First-principles data

DFT (LDA) run on Hf₂FeIn in P4/mmm, tetragonal (remark: doubtful: it relaxed to a cell whose proportions differ from the given one's by over 8%) finished: cell volume per atom = 17 Å^3/atom
PET-OMat-S (machine-learned potential) run on Hg₆S₅Se in C222, orthorhombic finished: cell volume per atom = 28 Å^3/atom
DFT-r2SCAN run on Y2Pt4PbGa in P-31m finished: cell volume per atom = 20 Å^3/atom
DFT-PBEsol run on Ba3MnSb2O6 in P-3m1, at 3 GPa finished: cell volume per atom = 16 Å^3/atom
DFT (LDA) run on In₂SbAs in P4̄m2, tetragonal finished: cell volume per atom = 31 Å^3/atom
DFT-r2SCAN run on polydymite (Ni₃S₄) finished: cell volume per atom = 15 Å^3/atom; vs observed: volume = 16.05 Å³/atom (diffraction)
DFT-PBEsol run on MoCo in Pmma, orthorhombic finished: cell volume per atom = 12 Å^3/atom
PET-OMat-S (machine-learned potential) run on CoPt₅Cu₄ in P4/mmm, tetragonal finished: cell volume per atom = 14 Å^3/atom